First-principles data

Task: estimate the r²SCAN+rVV10 result for monoclinic C8H16N2O6Zn [P2_1/c].
Answer: compression modulus 22 GPa

Q: What does r²SCAN give for CaCuAl4 [Cmcm]?
A: The interband imaginary permittivity ε″ at 0.5 eV is 72, the interband imaginary permittivity ε″ at 0.75 eV is 53, the interband imaginary permittivity ε″ at 1 eV is 39, the interband imaginary permittivity ε″ at 1.25 eV is 33, the interband imaginary permittivity ε″ at 1.5 eV is 29 and the interband imaginary permittivity ε″ at 2 eV is 33.

Q: What does r²SCAN give for rock-salt GeS [Fm-3m]?
A: The ΔE_f is -0.14 eV per atom.
In experiments on GeS (Pnma), the formation enthalpy is -69 kJ/mol (298 K).

Q: What does r²SCAN+rVV10 give for FeOs2O8 [P-3]?
A: The magnetisation μ_0M is 0.15 T and the electron spin polarisation at ε_F is -100 %.

Q: What does r²SCAN give for orthorhombic Ba1 Li1 Tl4 [Cmcm]?
A: The ΔE_f is -0.33 eV per atom.

Q: What does r²SCAN+rVV10 give for orthorhombic Cu1 Rb1 Se4 Sm2 [Cmcm]?
A: The B/G is 1.83, the speed of longitudinal sound waves is 3.83 km/s, the sound velocity v_T (shear mode) is 2.15 km/s, the average sound speed v_avg is 2.40 km/s, the Debye characteristic temperature is 238 K and the κ_min is 0.50 W m⁻¹ K⁻¹.

Task: estimate the r²SCAN+U+rVV10 result for monoclinic Cl5 Cu1 Mn1 Rb1 [C2/c].
Answer: ΔE_f -1.42 eV per atom

Task: estimate the HSE result for n = 3 Ruddlesden–Popper Sr4Ti3O10.
Answer: calculated minimum direct energy gap 3.71 eV and calculated band gap in the presence of spin-orbit coupling 3.36 eV
In experiments on Sr4Ti3O10 (I4/mmm), the band gap is 3.39 eV (film, 49.3 nm, in the basal plane, ellipsometry and reflectivity).

Q: What does r²SCAN give for tetragonal Ni1 Rh2 Sc1 [P4/mmm]?
A: The average net Bader charge per Sc atom is 1.58 e, the average net Bader charge per Ni atom is -0.17 e and the average net Bader charge per Rh atom is -0.70 e.

Q: What does r²SCAN give for orthorhombic nickel monoboride [Pnma]?
A: The elastic constant C44 is 137 GPa, the elastic constant C55 is 122 GPa and the elastic constant C66 is 123 GPa.

Task: estimate the r²SCAN result for orthorhombic Ca4 Ga1 Sn3 [Pmm2].
Answer: EFG tensor eigenvalue V_zz for Ga 2.52 ×10²¹ V/m², EFG asymmetry parameter η at the Ga site 0.47, absolute value of eQV_zz/h at the gallium nucleus 10.4 MHz and highest Ga NQR frequency 5.40 MHz

Task: estimate the r²SCAN result for orthorhombic Mg5 Pt6 Sb1 [Immm].
Answer: interband imaginary permittivity ε″ at 0.5 eV 88, interband imaginary permittivity ε″ at 0.75 eV 58, interband imaginary permittivity ε″ at 1 eV 38, interband imaginary permittivity ε″ at 1.25 eV 25, interband imaginary permittivity ε″ at 1.5 eV 18 and interband imaginary permittivity ε″ at 2 eV 14

Q: What does r²SCAN shifted to the HSE06 gap + SOC give for CsCl-type CsI [Pm-3m]?
A: The direct-transition absorption onset at α = 10 × 10⁴ cm⁻¹ is 5.26 eV, the direct absorption coefficient at 589 nm is 0.00 per μm and the ideal solar cell efficiency for a 0.5 μm thick absorber with direct absorption only is 0.0 %.

Q: What does r²SCAN give for trigonal F6 Na1 Rb1 Sn1 [P-31c]?
A: The E above hull is 20 meV/atom, the cohesive energy E_c is 4.10 eV per atom, the ρ is 3.35 g/cm³ and the energy of formation including the spin-orbit interaction is -2.946 eV per atom.

Q: What does r²SCAN give for rhombohedral Ag1 Bi1 O6 Y2 [R3]?
A: The elastic constant C15 is 2.5 GPa.

Q: What does r²SCAN+rVV10 give for triclinic C20H34N6NiO4 [P-1]?
A: The B/G is 1.99, the speed of longitudinal sound waves is 4.22 km/s, the sound velocity v_T (shear mode) is 2.32 km/s, the average sound speed v_avg is 2.58 km/s, the Debye characteristic temperature is 384 K and the κ_min is 1.2 W m⁻¹ K⁻¹.

Task: estimate the r²SCAN result for trigonal Bi2 Cd1 O6 [P321].
Answer: elastic constant C11 193 GPa, elastic constant C12 98.0 GPa, elastic constant C13 94.3 GPa, elastic constant C33 144 GPa, elastic constant C44 42.6 GPa and elastic constant C14 -1.1 GPa

Q: What does r²SCAN+rVV10 give for chalcostibite copper antimony disulfide?
A: The DOS-weighted average of E − E_VBM over occupied S 3p states is -3.95 eV.

Q: What does r²SCAN give for orthorhombic Ge2 Ni4 Si2 Y3 [Immm]?
A: The 450 nm reflectance is 47 %, the 550 nm reflectance is 45 %, the 633 nm reflectance is 47 % and the 650 nm reflectance is 48 %.

Q: What does r²SCAN give for tetragonal Cr1 Mg3 Rh4 [P4/mmm]?
A: The ⟨V_Bader⟩(Mg) is 5.1 Å³, the ⟨V_Bader⟩(Cr) is 10.2 Å³ and the ⟨V_Bader⟩(Rh) is 22.5 Å³.

Task: estimate the r²SCAN+U result for trigonal Ca1 Cr1 O8 P2 [P-3].
Answer: average electron effective mass 2.40 m_0

Task: estimate the r²SCAN result for Mg2Cu3Ge [R-3m].
Answer: ΔE_f -0.18 eV per atom

Q: What does r²SCAN give for BiGaTe2 [R-3m]?
A: The r2SCAN gap without SOC is 0.20 eV.

Task: estimate the r²SCAN+rVV10 result for monoclinic Pb3 Se6 Tl2 U1 [C2/m].
Answer: magnetic moment per atom 0.00 μ_B/atom

Task: estimate the r²SCAN result for the 119Sn Mössbauer spectrum of monoclinic Ca3 Pd4 Sn2 [C2/m].
Answer: isomer shift at Sn nuclei (CaSnO3 or SnO2 standard) 1.71 mm/s, nuclear quadrupole splitting of Sn -1.16 mm/s, EFG tensor eigenvalue V_zz for Sn 13.9 ×10²¹ V/m² and EFG asymmetry parameter η at the Sn site 0.20

Q: What does r²SCAN give for orthorhombic In3 Pd1 [Pnma]?
A: The Pd 4d partial density of states at the Fermi level per eV per Pd atom is 0.17, the In 5s partial density of states at the Fermi level per eV per In atom is 0.11 and the In 5p partial density of states at the Fermi level per eV per In atom is 0.22.

Task: estimate the r²SCAN result for V2PtGa [P4/mmm] (remark: With all its spins parallel, the crystal lies 114 meV per spin above this order in r2SCAN, which is far less than in the model. So its spins don't follow the model, and none of these values can be relied on).
Answer: avg. spin mag. moment per V (own + induced) 1.73 μ_B

Q: What does r²SCAN+rVV10 give for triclinic C6H11Cl2N3O10 [P-1]?
A: The E above hull is 677 meV/atom, the cohesive energy E_c is 3.97 eV per atom and the ρ is 1.90 g/cm³.

Q: What does r²SCAN give for tetragonal Ag1 Cu3 Ga4 La2 [P-4m2]?
A: The unscreened Drude plasma energy is 4.92 eV, the lowest principal unscreened plasma frequency is 4.37 eV, the lowest volume plasmon energy E_p is 12.93 eV, the localized surface plasmon resonance quality factor −ε_1/ε_2 at 633 nm is 0.41, the solar absorptivity of the opaque material is 36 % and the luminous transmittance of a 10 nm thick film is 32 %.

Q: What does r²SCAN give for La3RhSn5 [P-62m]?
A: The ⟨V_Bader⟩(La) is 24.5 Å³, the ⟨V_Bader⟩(Rh) is 22.2 Å³ and the ⟨V_Bader⟩(Sn) is 30.4 Å³.

Task: estimate the r²SCAN result for BaNi2Si [Pmmn] (remark: metallic, and in good metals electrons carry most of the heat).
Answer: carrier thermal conductivity at 300 K according to the Wiedemann–Franz law 40 W m⁻¹ K⁻¹, B/G 2.85, speed of longitudinal sound waves 4.15 km/s, sound velocity v_T (shear mode) 2.03 km/s, average sound speed v_avg 2.28 km/s, Debye characteristic temperature 251 K and κ_min 0.62 W m⁻¹ K⁻¹

Task: estimate the r²SCAN result for tetragonal Ag1 N1 Sc3 [P4/mbm].
Answer: ⟨V_Bader⟩(Sc) 11.8 Å³, ⟨V_Bader⟩(Ag) 36.0 Å³ and ⟨V_Bader⟩(N) 14.7 Å³